Calculated properties

crystal & space group & functional & remark & result & experimental value \\
\hline
Y2Ni2S5 & P4/mmm & r2SCAN+rVV10 & - & density 4.01 g/cm³; energy above competing phases 285 meV/atom; cohesive energy 5.05 eV/atom; states at Fermi level 0.46 per eV per atom & - \\
ZnSn3Sb2 & Pmma & HSE06 with spin-orbit coupling & - & band gap by HSE06 with spin-orbit coupling 0.00 eV; inversion energy by HSE06 (negative if inverted) -0.35 eV & - \\
HfZr3C2 & Pmn21 & r2SCAN meta-GGA & - & theoretical band gap 0.00 eV & - \\
CsLiMgH4 & P63 & r2SCAN meta-GGA & - & volume 18.8 Å³/atom & - \\
Ce2YH6 & I4/mmm & r2SCAN meta-GGA & - & energy to give off H2 1.99 eV per molecule; mass that the first step gives off as H2 1.07 % & - \\
tetragonal YNbO4 & I41/a & HSE06 hybrid DFT & - & theoretical least direct gap 5.64 eV; theoretical band gap with spin-orbit coupling 5.46 eV & YNbO4 (C2/c): band gap = 4.4 eV (transmittance); YNbO4 (monoclinic fergusonite, C2/c): band gap = 4.55 eV (powder, UV-vis diffuse reflectance) \\
Sc3NbFe6Al2 & P3m1 & r2SCAN meta-GGA & - & theoretical band gap 0.00 eV & - \\
CuMnGaO3 & P3m1 & r2SCAN+U & - & net magnetic moment 0.00 μB/atom & - \\
Cu2ZrO4 & P-1 & r2SCAN meta-GGA & - & formation energy -1.96 eV/atom & - \\
NaMnFeO5 & Cmc21 & r2SCAN meta-GGA & - & volume 10.5 Å³/atom & - \\
(21-30)-oriented Nb2Mn3Si surface & P63/mmc & r2SCAN meta-GGA & - & surface energy 2.30 J/m2 & - \\
Zn6Mn2As2Te5 & I-4m2 & r2SCAN+rVV10 & - & shear modulus 27 GPa; Young's modulus 71 GPa & - \\
Ba4Zn3Fe2Si3O16 & P1 & HSE06 hybrid DFT & - & theoretical band gap 3.68 eV & - \\
gamma-GaSe & - & the Wannier-Mott model (on r2SCAN's masses and permittivity) & by the Wannier-Mott model & theoretical binding energy of the exciton that the optical gap counts 0.02 eV & - \\
BaSn2Sb2 & Pnma & r2SCAN+rVV10 & - & volume 33.9 Å³/atom & - \\
Cu2O3 & R-3c & r2SCAN+U & - & gain of the lowest order found, collinear or not, over the try's own 0.0 meV per magnetic atom; gain of a non-collinear order with the crystal held 0.0 meV per magnetic atom; gain of a non-collinear order over the lowest collinear one 0.0 meV per magnetic atom; gain of a non-coplanar order over the lowest flat or collinear one 0.0 meV per magnetic atom; lead of the lowest order, collinear or not, over parallel spins 99 meV per magnetic atom; magnetisation with spins free to turn 0.00 T & - \\
FeSi3 & Fmmm & r2SCAN meta-GGA & - & volume 13.3 Å³/atom & - \\
NaTl3Lu2Mn2Sc2S10 & P3m1 & r2SCAN meta-GGA & - & gain of a spin spiral over the lowest collinear order 3.5 meV per magnetic atom & - \\
Zn3Mo2N4 & P3m1 & r2SCAN meta-GGA & - & net magnetic moment 0.00 μB/atom & - \\
Li2BaGa2Ge2 & R-3m & r2SCAN meta-GGA & - & density 5.04 g/cm³; cohesive energy 3.18 eV/atom; states at Fermi level 0.093 per eV per atom & - \\
Cd5Mn2Fe8Ga6S28 & P1 & r2SCAN meta-GGA & - & net magnetic moment 0.00 μB/atom & - \\
MgWMo2Se6 & P1 & r2SCAN+rVV10 & - & net magnetic moment 0.00 μB/atom & - \\
W5MnIr6 & Pmm2 & r2SCAN meta-GGA & - & density 19.98 g/cm³; energy above competing phases 37 meV/atom; cohesive energy 7.44 eV/atom; states at Fermi level 0.51 per eV per atom & - \\
α-AgF2 & Pbca & r2SCAN meta-GGA & - & formation energy -1.34 eV/atom & formation enthalpy = -1.244 eV/atom (298 K) \\
Ge2N & P-3m1 & r2SCAN meta-GGA & - & formation energy 0.27 eV/atom & - \\
MgPtSn2 & Imm2 & r2SCAN meta-GGA & - & net magnetic moment 0.00 μB/atom & - \\
NiAs-type CoS & P63/mmc & r2SCAN+rVV10 & - & density 5.85 g/cm³; energy above competing phases 93 meV/atom; cohesive energy 4.43 eV/atom; states at Fermi level 0.51 per eV per atom & density = 5.95 g/cm³, cohesive energy = 805 kJ/mol (heats of formation) \\
SrTiC & P21/m & r2SCAN meta-GGA & - & largest atomic moment 0.09 μB; magnetisation 0.02 T; size of the spin polarisation at Fermi level 7 % & - \\
MgZnTe2 & I-42d & HSE06 hybrid DFT & - & volume 31.3 Å³/atom & - \\
Na3Si3N5 & Cm & GW (G₀W₀@r2SCAN) & - & theoretical band gap 4.56 eV & - \\
Y2MoO5(O2) & P21 & r2SCAN+rVV10 & - & net magnetic moment 0.00 μB/atom & - \\
Cs40Na10CrAg9Bi20 & P-1 & r2SCAN meta-GGA & - & volume 47.6 Å³/atom & - \\